formula; symmetry; system; functional; result; observed
NiO; Fm-3m; -; r2SCAN meta-GGA; theoretical smallest direct gap 2.59 eV; NiO (R-3m): band gap = 4.0 eV (powder, O K-edge x-ray emission and absorption)
Ag16Sn7IrTe16Se8; Pm; -; r2SCAN+rVV10; B_0 42 GPa; -
LaMo5O8(011); P21/c; -; r2SCAN meta-GGA; r²SCAN adsorption energy E_ads of molecularly adsorbed H2 -0.17 eV; -
1T-PtS2; -; -; r2SCAN meta-GGA; V/N 20.4 Å³ per atom; volume = 18.26 Å³/atom (diffraction)
forsterite (Mg2SiO4); -; -; G0W0 with the Bethe-Salpeter equation (from r2SCAN); "theoretical optical band gap (G0W0-BSE) 7.68 eV; G0W0-BSE energy of the first direct exciton 7.68 eV; theoretical E_b of the optical-gap exciton 0.72 eV"; band gap = 8.4 eV (forsterite, single crystal)
HT-clinoenstatite MgSiO3; -; -; r2SCAN meta-GGA; "calculated density 3.11 g/cc; E_compound − E_competing phases 7 meV/atom; atomization energy per atom 6.03 eV/atom"; MgSiO3 (orthoenstatite, Pbca): density = 3.204 g/cm³ (calculated from X-ray cell)
B33 TiNi(130); Cmcm; treated as non-magnetic; r2SCAN meta-GGA; work function φ 3.92 eV; -
Bi8SnSi7O28; Cm; -; r2SCANh; net spin moment 0.00 μB/atom; -